Al4S4TeSe (space group Imm2) was studied in SOGGA (remark: doubtful: it includes the strain energy of another functional's geometry), where its formation energy per atom equals -0.85 eV/atom.
YAu$_2$Mg$_2$ (space group I4/mmm, tetragonal) was studied in optB88-vdW, where its formation energy per atom equals -0.65 eV/atom.
Within r²SCAN+rVV10, Mg$_2$HgZnTeS$_3$ (space group Cm, monoclinic) (remark: doubtful: it includes the strain energy of another functional's geometry) is found to have a formation energy per atom of -1.00 eV/atom.
Within PET-MAD-S 1.6 (machine-learned potential), CdZn$_3$Te$_2$S$_2$ (space group Amm2, orthorhombic) is found to have a formation energy per atom of -0.71 eV/atom.
Within SevenNet-0 (machine-learned potential), CaGaAsO (space group P6$_3$mc, hexagonal) is found to have a formation energy per atom of -1.57 eV/atom.
Within rSCAN, VCu (space group Pm-3m, cubic) is found to have a formation energy per atom of 0.30 eV/atom.
TiTa$_3$C$_2$P$_2$ (space group P3m1, trigonal) was studied in r2SCAN, where its formation energy per atom equals -0.98 eV/atom.
Within PBEsol, Zr6Ti4AgPd (space group I4/mmm) is found to have a formation energy per atom of -0.11 eV/atom.
CaTaO$_3$ (space group Imma, orthorhombic) was studied in LDA, where its formation energy per atom equals -3.43 eV/atom.
Within rVV10, Nb$_2$SeS$_3$ (space group Cm, monoclinic) is found to have a formation energy per atom of -1.08 eV/atom.
Within rev-vdW-DF2, Li3InMn4Sn4 (space group I4mm) (remark: doubtful: it includes the strain energy of another functional's geometry) is found to have a formation energy per atom of 0.08 eV/atom.
Within MS-B86bl, La$_2$AsTe (space group R-3m, rhombohedral) is found to have a formation energy per atom of -1.70 eV/atom.
Within HSE06, SrN$_3$Br (space group P2$_1$/m, monoclinic) (remark: doubtful: it includes the strain energy of another functional's geometry) is found to have a formation energy per atom of -0.76 eV/atom.
Within PET-MAD-S 1.6 (machine-learned potential), MgSn2ZnTe4 (space group C2/m) is found to have a formation energy per atom of -0.43 eV/atom.
strontium triarsenide (space group C2/m, monoclinic) was studied in MS0 (remark: doubtful: it includes the strain energy of another functional's geometry), where its formation energy per atom equals -0.68 eV/atom.
Nb$_4$GaSi (space group I422, tetragonal) was studied in LDA (remark: doubtful: it includes the strain energy of another functional's geometry), where its formation energy per atom equals -0.43 eV/atom.
ErHAt$_2$ (space group P6$_3$/mmc, hexagonal) was studied in rVV10, where its formation energy per atom equals -1.08 eV/atom.
Within PBEsol, Li$_2$CdSnSe$_4$ (space group I-42m, tetragonal) is found to have a formation energy per atom of -0.76 eV/atom.
Within r2SCAN, half-Heusler ZrRuTe is found to have a formation energy per atom of -0.83 eV/atom.
CuAu-ordered copper indium disulfide was studied in r²SCAN+SOC, where its formation energy per atom equals -0.66 eV/atom. When CuInS2 (I-42d) is measured, the formation enthalpy is -221.7 kJ/mol.
TiTaGe (space group P4/nmm) was studied in LDA (remark: doubtful: it includes the strain energy of another functional's geometry), where its formation energy per atom equals -0.50 eV/atom.
Within PET-OMat-S (machine-learned potential), Ba$_2$ZnIn (space group P4/mmm, tetragonal) is found to have a formation energy per atom of -0.29 eV/atom.
Within WC, V$_5$Al (space group Cmmm, orthorhombic) (remark: doubtful: it includes the strain energy of another functional's geometry) is found to have a formation energy per atom of -0.09 eV/atom.
Within HSE06, β-hafnium chloronitride is found to have a formation energy per atom of -1.99 eV/atom.
DyYV2O8 (space group I-4m2) was studied in r2SCAN, where its formation energy per atom equals -3.29 eV/atom.
Within PET-OMat-S+D3(BJ) (machine-learned potential), Al$_2$Te$_5$ (space group Cmc2$_1$, orthorhombic) is found to have a formation energy per atom of -0.27 eV/atom.
Na$_5$HBr$_3$F (space group Cm, monoclinic) was studied in PBEsol, where its formation energy per atom equals -1.51 eV/atom.
Within LDA, P$_2$Se (space group P2$_1$/m, monoclinic) (remark: doubtful: it includes the strain energy of another functional's geometry) is found to have a formation energy per atom of -0.02 eV/atom.
strontium magnesium tungstate (space group P-1, triclinic) was studied in r2SCAN, where its formation energy per atom equals -3.02 eV/atom.
Within HSE06, LuGaSe$_2$ (space group Pm, monoclinic) (remark: doubtful: it includes the strain energy of another functional's geometry) is found to have a formation energy per atom of -1.31 eV/atom.
Ni$_2$PtCo (space group P4/mmm, tetragonal) was studied in MACE-MPA-0 (machine-learned potential), where its formation energy per atom equals -0.05 eV/atom.
Within OFR2, Ti$_2$AgPtGa$_2$ (space group P-6m2, hexagonal) (remark: doubtful: it includes the strain energy of another functional's geometry) is found to have a formation energy per atom of -0.51 eV/atom.